First-principles data

Within DFT (PBE), monoclinic indium gallium antimonide (In$_{5}$GaSb$_{6}$) (No. 12) (sheared by +1.2% between the [010] and [001] axes) (remark: doubtful) is found to have a density of states within about 0.4 eV of the Fermi level of 0.554 states/eV per atom.

monoclinic Pt$_{3}$NiGe$_{2}$Si$_{2}$ (No. 6) (under biaxial strain of +0.8% in the (010) plane) was studied in DFT (PBE), where its volume equals 15.5 Å³/atom.

Within revPBE+SOC, Mg2Zn2S3Se (P3m1) is found to have a hole mass (harmonic mean over directions) of 0.610 m_e.

Within HSE06@PBE, trigonal ordered In$_{0.75}$Ga$_{0.25}$Se (No. 156) (under biaxial strain of -1% in the (0001) plane) is found to have a calculated band gap of 1.14 eV.

monoclinic scandium indium yttrium nitride (Sc$_{4}$In$_{3}$YN$_{8}$) (No. 6) was studied in DFT-LDA, where its hole mass (harmonic mean over directions) equals 0.541 m_e.

Within GLLB-SC, β-tridymite SiO2 (P63/mmc) (at 2 GPa) is found to have a calculated smallest direct gap of 10.25 eV. Experimentally, SiO2 (P42/mnm) at ambient pressure has an optical gap of 8.75 eV (single crystal, 290 K, optical absorption threshold).

Within PET-OMat-S (machine-learned potential), Fe3CoB4 (Pc) is found to have a volume of 7.9 Å³/atom.

rhombohedral lanthanum iron gallium oxide (La$_{2}$FeGaO$_{6}$) (No. 148) was studied in CHGNet 0.3.0 (machine-learned potential), where its volume equals 12.3 Å³/atom.

trigonal gallium aluminum arsenide (GaAl$_{2}$As$_{3}$) (No. 156) was studied in DFT (PBE), where its volume equals 23.6 Å³/atom.

SrScIr4 (F-43m) (+4.5% biaxial strain in the (001) plane, other dimensions held) was studied in DFT (PBEsol), where its mean distance to the nearest neighbour equals 2.799 Å, its shortest distance from Sr to its first shell of neighbours equals 3.181 Å and its longest distance from Sr to its first shell of neighbours equals 3.341 Å.

monoclinic BaHfGe$_{2}$Cl (No. 9) (+2.4% uniaxial deformation along [100]) was studied in DFT (r2SCAN), where its volume equals 26.9 Å³/atom.

Within HSEsol, Pb3Ti2SnO9 (P4/mmm) (at 3 GPa) is found to have a calculated band gap of 2.88 eV.

Within MACE-MPA-0 (machine-learned potential), rhombohedral lithium tantalum niobium oxide (Li$_{2}$TaNbO$_{6}$) (No. 148) (uniaxial [11-20] strain of +3%, laterally clamped) is found to have an energy relative to the unstrained cell of 7.945 meV/atom and a uniaxial stress, positive in tension of 7.538 GPa.

cubic ordered Sn$_{0.25}$Si$_{0.75}$C (No. 215) was studied in DFT-LDA, where its electron effective mass equals 0.59 m_e.

Ba2N (R-3m) was studied in DFT (r2SCAN), where its density of states within about 0.2 eV of the Fermi level equals 0.555 states/eV per atom and its mean Fermi velocity equals 3.012 10⁵ m/s.

Within DFT (PBE), rhombohedral manganese iron gallium silicide (Mn$_{3}$Fe$_{3}$GaSi) (No. 160) (+0.5% uniaxial deformation along [0001]) (remark: doubtful) is found to have a density of states within about 0.2 eV of the Fermi level of 0.580 states/eV per atom, a spin polarisation near the Fermi level of 69.77 %, a largest spin moment on one atom of 2.483 μB, an energy relative to the unstrained cell of 0.269 meV/atom and a uniaxial stress, positive in tension of 1.655 GPa.

orthorhombic ordered Si$_{0.125}$Ge$_{0.875}$ (No. 25) (under biaxial strain of -1% in the (100) plane) was studied in PBE0, where its calculated band gap equals 1.33 eV.

rhombohedral Mg$_{2}$TiGeO$_{6}$ (No. 146) was studied in rigid-ion Morse (force field), where its lowest optical phonon at the zone centre (negative if imaginary) equals 208.2 cm⁻¹.

Within CHGNet 0.3.0+D3(BJ) (machine-learned potential), a sheet of HfSeO is found to have a lowest optical phonon at the zone centre (negative if imaginary) of 134.0 cm⁻¹.

tetragonal InSi$_{2}$TaO$_{8}$ (No. 119) was studied in revTPSS (remark: doubtful: it includes the strain energy of another functional's geometry), where its formation energy equals -2.52 eV/atom.

Within LDA+SOC, rhombohedral ordered Ga$_{0.5}$Al$_{0.5}$ (No. 166) (-3% (0001) biaxial strain, out-of-plane dimension fixed) is found to have a density of states within about 0.2 eV of the Fermi level of 0.388 states/eV per atom and a mean Fermi velocity of 14.09 10⁵ m/s.

Within DFT (PBE), GaAl2BN4 (P3m1) is found to have a calculated smallest direct gap of 3.518 eV.

tetragonal barium lead tin oxide (BaPbSn$_{2}$O$_{6}$) (No. 123) (-0.8% uniaxial deformation along [110]) was studied in MACE-MPA-0 (machine-learned potential), where its volume equals 14.3 Å³/atom.

Within PET-MAD-S 1.6 (machine-learned potential), rhombohedral hafnium molybdenum carbide (Hf$_{3}$MoC$_{4}$) (No. 166) is found to have a lowest optical phonon at the zone centre (negative if imaginary) of 88.35 cm⁻¹.